Computed values

When Ga3Te2 (space group C2/m, no. 12) is calculated with PBEsol, the density of states within about 0.4 eV of the Fermi level is 0.319 states/eV per atom and the highest zone-centre vibration of the computed cell is 143.9 cm⁻¹.
When Ti2Al (space group P-62m, no. 189) is calculated with PBEsol, the density of states within about 0.2 eV of the Fermi level is 0.711 states/eV per atom, the Drude plasma energy (mean over directions) is 2.471 eV, the Drude plasma energy (in the basal plane) is 2.585 eV, the Drude plasma energy (along c) is 2.224 eV, the resistivity times mean free path, ρλ (mean over directions) is 21.27 10⁻¹⁶ Ω m² and the resistivity times mean free path, ρλ (in the basal plane) is 21.69 10⁻¹⁶ Ω m².
When K2BaSnI6 (space group R3, no. 146) is calculated with PBEsol, the lowest optical phonon at the zone centre (negative if imaginary) is 25.49 cm⁻¹, the mean electronic relative permittivity is 4.001 and the long-wavelength refractive index (mean over directions) is 2.000.
When V2Ir3Si (space group P4/mmm, no. 123) is calculated with r2SCAN, the density is 14.58 g/cm³, the mean distance to the nearest neighbour is 2.567 Å, the lattice constant a is 2.773 Å, the lattice constant c is 10.47 Å and the mean distance from the Si site to its 12 nearest neighbours is 2.575 Å.
We ran LDA on TaNb2Ru (space group F-43m, no. 216) and found that its density of states within about 0.2 eV of the Fermi level is 0.572 states/eV per atom and its mean Fermi velocity is 5.240 10⁵ m/s.
When CaHfO3 (space group R3c) is calculated with LDA, the volume is 12.3 Å³ per atom.
When ZrTe2 (space group R-3m) (+1% biaxial strain in the (0001) plane) is calculated with LDA (remark: without LO-TO splitting), the highest zone-center phonon is 215 cm⁻¹.
We ran r2SCAN on Y2ScPt6Pd3 (space group C2/m, no. 12) and found that its volume is 16.7 Å³ per atom.
When La5Si (space group Cmmm, no. 65) is calculated with PBEsol, the bulk modulus is 39 GPa.
When ZrWCoSi2 (space group I-4m2) (+3% biaxial strain in the (110) plane) is calculated with SevenNet-l3i5 (machine-learned potential), the volume is 16.0 Å³ per atom.
We ran PBEsol on KNaPb2Br6 (space group R3, no. 146) and found that its static dielectric constant is 15.9.
When Ta4WN5 (space group P-6m2, no. 187) is calculated with r2SCAN, the formation energy is -1.09 eV per atom.
We ran r2SCAN on CdCu (space group P4/mmm, no. 123) (remark: without LO-TO splitting) and found that its highest zone-center phonon is 165 cm⁻¹.
We ran r2SCAN on CoNiCuAl3 (space group P3m1, no. 156) (ε_biax = +1.6% in the (11-20) plane) and found that its phonon-limited resistivity at 300 K is 9.0 μΩ cm.
When Ca2MgO3 (space group P-3m1) is calculated with HSE06, the calculated band gap is 5.74 eV.
When SrPb3O4 (space group I4mm, no. 107) is calculated with LDA (remark: doubtful: it relaxed to a cell whose proportions differ from the given one's by over 8%), the formation energy is -1.73 eV per atom.
We ran rVV10 on Au2BrI (space group P-421m) (+1% uniaxial strain along [110]) and found that its volume is 30.5 Å³ per atom.
When Ba4Mg2BiAsSb2 (space group Pm, no. 6) is calculated with r2SCAN, the calculated band gap is 0.89 eV.
When Hg3SSe2 (space group Cc, no. 9) is calculated with PBEsol, the bulk modulus is 54 GPa.
When HfPb2O6 (space group P-31m, no. 162) is calculated with r2SCAN, the calculated band gap is 1.56 eV.
We ran HSE12+SOC on AlB2-type ZrB2 (sheared by +2.25% between the [11-20] and [1-100] axes) (remark: without LO-TO splitting) and found that its highest zone-center phonon is 842 cm⁻¹.
We ran DD-r²SCANH on InGa3P2As2 (space group R3m, no. 160) and found that its calculated band gap is 1.07 eV.
We ran PBEsol on BaAs2P (space group C2/m, no. 12) and found that its volume is 25.9 Å³ per atom.
We ran HSE06 on orthorhombic ZnAs (at p = 16 GPa) and found that its calculated band gap is 0.75 eV. When ZnAs (Pbca) at ambient pressure is measured, the band gap is 0.9 eV (diffuse reflectance).